Co₂FeNi₂ in I4mm, no. 107
functional: EAM (force field)
shear modulus (Hill average): 63.44 GPa
Young's modulus (Hill average): 168.6 GPa
elastic constant C11: 281.5 GPa
elastic constant C12: 65.87 GPa
elastic constant C13: 146.2 GPa
elastic constant C33: 197.1 GPa

Cd₂PbRb₂Se₄ in C2/m, no. 12
functional: PET-OMAD-S+D3(BJ) (machine-learned potential)
shear modulus (Hill average): 16.46 GPa
Young's modulus (Hill average): 41.78 GPa
Poisson's ratio (Hill average): 0.269
longitudinal speed of sound in a polycrystal: 2.958 km/s
transverse speed of sound in a polycrystal: 1.662 km/s
elastic Debye temperature: 180.4 K

As₂FeHf₆ in P6̄2m, no. 189
functional: PET-OMat-S (machine-learned potential)
shear modulus (Hill average): 62.54 GPa
Young's modulus (Hill average): 162.0 GPa
elastic constant C11: 206.6 GPa
elastic constant C12: 86.30 GPa
elastic constant C13: 104.6 GPa
elastic constant C33: 180.4 GPa

Cs2CaClI3 in Immm
functional: SevenNet-l3i5 (machine-learned potential)
shear modulus (Hill average): 3.29 GPa
Young's modulus (Hill average): 8.95 GPa
Poisson's ratio (Hill average): 0.360
longitudinal speed of sound in a polycrystal: 2.053 km/s
transverse speed of sound in a polycrystal: 0.960 km/s
elastic Debye temperature: 88.54 K

AlLaO₆Y₂ in R3, no. 146
functional: SevenNet-l3i5+D3(BJ) (machine-learned potential)
shear modulus (Hill average): 63.91 GPa
Young's modulus (Hill average): 167.7 GPa
elastic constant C11: 281.8 GPa
elastic constant C12: 121.0 GPa
elastic constant C13: 85.11 GPa
elastic constant C33: 215.2 GPa

Ru2Co7Cu7 in P3m1
functional: MACE-MPA-0 (machine-learned potential)
shear modulus (Hill average): 72.07 GPa
Young's modulus (Hill average): 188.8 GPa
elastic constant C11: 289.7 GPa
elastic constant C12: 144.9 GPa
elastic constant C13: 83.25 GPa
elastic constant C33: 290.5 GPa

GePdY₂ in Amm2, no. 38
functional: MACE-MPA-0 (machine-learned potential)
shear modulus (Hill average): 33.10 GPa
Young's modulus (Hill average): 86.65 GPa
Poisson's ratio (Hill average): 0.309
longitudinal speed of sound in a polycrystal: 4.326 km/s
transverse speed of sound in a polycrystal: 2.274 km/s
elastic Debye temperature: 265.6 K

AlAs₄Ga₇P₄ in P3m1, no. 156
functional: MACE-MPA-0+D3(BJ) (machine-learned potential)
shear modulus (Hill average): 38.10 GPa
Young's modulus (Hill average): 99.15 GPa
elastic constant C11: 132.6 GPa
elastic constant C12: 62.37 GPa
elastic constant C13: 45.27 GPa
elastic constant C33: 179.6 GPa

Mg2Zn3SSe4 in Cm
functional: PET-OMat-S (machine-learned potential)
shear modulus (Hill average): 22.69 GPa
Young's modulus (Hill average): 59.58 GPa
Poisson's ratio (Hill average): 0.313
longitudinal speed of sound in a polycrystal: 4.524 km/s
transverse speed of sound in a polycrystal: 2.361 km/s
elastic Debye temperature: 271.9 K

InGa2BP4 in Amm2
functional: DFT-r2SCAN
shear modulus (Hill average): 53.23 GPa
Young's modulus (Hill average): 132.8 GPa
Poisson's ratio (Hill average): 0.247
Vickers hardness (empirical estimate): 8.037 GPa
longitudinal speed of sound in a polycrystal: 6.159 km/s
transverse speed of sound in a polycrystal: 3.569 km/s

AlPd₆ in R3̄, no. 148
functional: EAM (force field)
shear modulus (Hill average): 44.19 GPa
Young's modulus (Hill average): 121.7 GPa
elastic constant C11: 237.2 GPa
elastic constant C12: 136.0 GPa
elastic constant C13: 123.0 GPa
elastic constant C33: 245.2 GPa

AgAuIn in I4mm, no. 107
functional: MACE-MPA-0 (machine-learned potential)
shear modulus (Hill average): 13.96 GPa
Young's modulus (Hill average): 39.52 GPa
elastic constant C11: 78.00 GPa
elastic constant C12: 72.76 GPa
elastic constant C13: 69.53 GPa
elastic constant C33: 143.2 GPa

CGe₅Si₆ in P31m, no. 157
functional: DFT-r2SCAN
shear modulus (Hill average): 73.91 GPa
Young's modulus (Hill average): 177.0 GPa
energy of mixing from SiC and SiGe in the P63mc structure: 120.8 meV/atom
Poisson's ratio (Hill average): 0.197
Vickers hardness (empirical estimate): 11.16 GPa
longitudinal speed of sound in a polycrystal: 7.029 km/s

As₂BiPt₂Sb in P2₁, no. 4
functional: SevenNet-l3i5 (machine-learned potential)
shear modulus (Hill average): 27.28 GPa
Young's modulus (Hill average): 75.19 GPa
highest zone-centre vibration of the computed cell: 205.2 cm⁻¹
energy of mixing from PtSbAs and PtBiAs in the P213 structure: 7.521 meV/atom
Poisson's ratio (Hill average): 0.378
longitudinal speed of sound in a polycrystal: 3.539 km/s

SSe₃Te₂Y₄ in C2, no. 5
functional: PET-OMAD-S (machine-learned potential)
shear modulus (Hill average): 23.33 GPa
Young's modulus (Hill average): 58.81 GPa
highest zone-centre vibration of the computed cell: 264.3 cm⁻¹
energy of mixing from Y2Se2Te and Y2S2Te in the Immm structure: 3.394 meV/atom
Poisson's ratio (Hill average): 0.261
longitudinal speed of sound in a polycrystal: 3.864 km/s

Be₂CdPbSe₆Sn₂ in Pm, no. 6
functional: PET-OMat-S (machine-learned potential)
shear modulus (Hill average): 11.13 GPa
Young's modulus (Hill average): 29.48 GPa
highest zone-centre vibration of the computed cell: 510.5 cm⁻¹
energy of mixing from PbSnBeSe3 and CdSnBeSe3 in the P21/m structure: 3.519 meV/atom
Poisson's ratio (Hill average): 0.324
longitudinal speed of sound in a polycrystal: 2.837 km/s

InPdSr in P6̄2m, no. 189
functional: PET-MAD-S 1.6 (machine-learned potential)
shear modulus (Hill average): 23.43 GPa
Young's modulus (Hill average): 61.64 GPa
elastic constant C11: 79.52 GPa
elastic constant C12: 37.44 GPa
elastic constant C13: 47.17 GPa
elastic constant C33: 79.74 GPa

Co₃NiSi₄Zr₄ in Pm, no. 6
functional: PET-OMat-S (machine-learned potential)
shear modulus (Hill average): 87.56 GPa
Young's modulus (Hill average): 221.5 GPa
highest zone-centre vibration of the computed cell: 394.2 cm⁻¹
energy of mixing from ZrCoSi and ZrNiSi in the Pnma structure: 6.875 meV/atom
Poisson's ratio (Hill average): 0.265
longitudinal speed of sound in a polycrystal: 6.428 km/s

HfAgCu in P4/mmm
functional: MACE-MPA-0 (machine-learned potential)
shear modulus (Hill average): 34.38 GPa
Young's modulus (Hill average): 94.40 GPa
elastic constant C11: 135.0 GPa
elastic constant C12: 119.9 GPa
elastic constant C13: 106.3 GPa
elastic constant C33: 184.2 GPa

CdGeMg₄S₄Te₂ in Cm, no. 8
functional: PET-MAD-S 1.6 (machine-learned potential)
shear modulus (Hill average): 28.82 GPa
Young's modulus (Hill average): 73.73 GPa
highest zone-centre vibration of the computed cell: 331.4 cm⁻¹
energy of mixing from Mg2CdS2Te and Mg2GeS2Te in the P3m1 structure: -1.237 meV/atom
Poisson's ratio (Hill average): 0.279
longitudinal speed of sound in a polycrystal: 4.673 km/s

wurtzite mercury telluride
functional: DFT-r2SCAN
shear modulus (Hill average): 13.28 GPa
Young's modulus (Hill average): 35.81 GPa
elastic constant C11: 58.09 GPa
elastic constant C12: 33.51 GPa
elastic constant C13: 25.19 GPa
elastic constant C33: 70.76 GPa
experiment: HgTe (F-43m): shear modulus = 14.7 GPa, Young's modulus = 39.4 GPa (290 K, Hill average from single-crystal stiffnesses)

Hg2AlGa3Se4Te4 in C2
functional: PET-OMAD-S (machine-learned potential)
shear modulus (Hill average): 17.79 GPa
Young's modulus (Hill average): 45.12 GPa
highest zone-centre vibration of the computed cell: 343.7 cm⁻¹
energy of mixing from HgGa2Se2Te2 and HgAl2Se2Te2 in the C2 structure: 1.554 meV/atom
Poisson's ratio (Hill average): 0.269
longitudinal speed of sound in a polycrystal: 3.032 km/s

Co₂NbSi₄Ta₃ in C2, no. 5
functional: PET-OMat-S (machine-learned potential)
shear modulus (Hill average): 129.0 GPa
Young's modulus (Hill average): 322.5 GPa
highest zone-centre vibration of the computed cell: 485.8 cm⁻¹
energy of mixing from Nb2CoSi2 and Ta2CoSi2 in the Immm structure: -1.231 meV/atom
Poisson's ratio (Hill average): 0.250
longitudinal speed of sound in a polycrystal: 6.170 km/s

RuTi₃ in Fm3̄m, no. 225
functional: PET-OMat-S (machine-learned potential)
shear modulus (Hill average): 26.50 GPa
Young's modulus (Hill average): 74.55 GPa
elastic constant C11: 172.5 GPa
elastic constant C12: 113.6 GPa
elastic constant C44: 24.68 GPa
Poisson's ratio (Hill average): 0.407